Calculated properties

compound & space group & lab value & theory & volume [Å³ per atom] \\
\hline
AlCo$_2$Pr$_2$ & #71 & volume = 20.26 Å³/atom (diffraction) & r²SCAN & 21.0 \\
GaTi$_4$B$_6$ & #65 & - & r²SCAN & 9.7 \\
WInO$_3$ & #26 & - & r²SCAN & 16.1 \\
Al$_3$NiY$_{10}$ & #194 & - & r²SCAN & 27.5 \\
SnIr$_2$Ge & #59 & - & r²SCAN & 17.5 \\
Sc$_2$LaGe$_3$ & #63 & - & r²SCAN & 21.7 \\
Cu$_2$Ca$_2$Te$_3$ & #166 & - & HSE & 26.5 \\
TcSc$_2$O$_5$ & #15 & - & r²SCAN & 11.8 \\
Al4 C4 Mn1 & P6$_3$/mmc & - & r²SCAN & 11.2 \\
Cu$_3$CaGe$_4$O$_{12}$ & #204 & - & r²SCAN & 9.4 \\
CaB$_2$TeO$_6$ & #1 & - & r²SCAN & 12.7 \\
SnAgCoGe$_2$ & #59 & - & r²SCAN & 17.6 \\
AlN & Fm-3m & AlN (P63mc): volume = 10.43 Å³/atom (diffraction) & GGA-PBEsol & 8.3 \\
Na4CuO3 & Cm & - & r²SCAN+U & 13.2 \\
TiO(NO$_3$)$_2$ (titanyl nitrate) & #114 & - & r²SCAN+rVV10 & 11.8 \\
BeSn2N2 & P21 & - & r²SCAN+rVV10 & 14.2 \\